Q: What does HISS give for ordered Cs₀.₇₅K₀.₂₅HfTe₂ (R3m, No. 160)?
A: The density of states within about 0.4 eV of the Fermi level is 0.396 states/eV per atom and the energy of mixing from KHfTe2 and CsHfTe2 in the R3m structure is 7.028 meV/atom.

Task: estimate the DFT-HSE06 result for the neutral Au_Ni defect in AuNiBi₂ (P3̄m1, No. 164) (36 atoms per supercell, pure elements as reference) (remark: doubtful: it includes the strain energy of another functional's geometry).
Answer: formation energy 0.13 eV

As measured, CdTe (F-43m) has a volume of 34.01 Å³/atom (diffraction).
Task: estimate the SCAN result for rock salt CdTe.
Answer: volume 27.9 Å³/atom

Task: estimate the BEEF-vdW result for the neutral Va_Mn defect (site 2 of 2) in Mn₄FeAl₅ (P4/mmm, No. 123) (40-site supercell).
Answer: density of states within about 0.4 eV of the Fermi level 0.786 states/eV per atom, spin polarisation near the Fermi level -36.68 %, net spin moment of the cell 34.32 μB and largest spin moment on one atom 2.386 μB